Computed values

compound & space group & system & experiment & method & theoretical smallest direct gap [eV] \\
\hline
Al2InGaS6 & P-6m2 & - & - & PBE & 0.213 \\
monoclinic VTa3O10 & Pm, monoclinic & - & - & HSEsol & 3.104 \\
GeSiO4 & I41md & - & - & LDA & 3.005 \\
trigonal ordered CdS0.5Se0.5 & P3m1, trigonal & - & - & PBEsol & 0.628 \\
trigonal ordered Mg0.5Zn0.5O & P3m1, trigonal & (0001) in-plane biaxial strain of +3% & Mg0.5Zn0.5O (alloy, P63mc): band gap 4.5 eV (film) & rSCAN & 2.299 \\
trigonal SnNb2O6 & P-3m1, trigonal & 2 GPa & - & PBE & 1.267 \\
trigonal PbCdSeTe & P3m1, trigonal & - & - & HSE06 & 1.651 \\
monoclinic ordered Rb0.5Li0.5F & C2/c, monoclinic & - & - & HSE06@PBE & 8.653 \\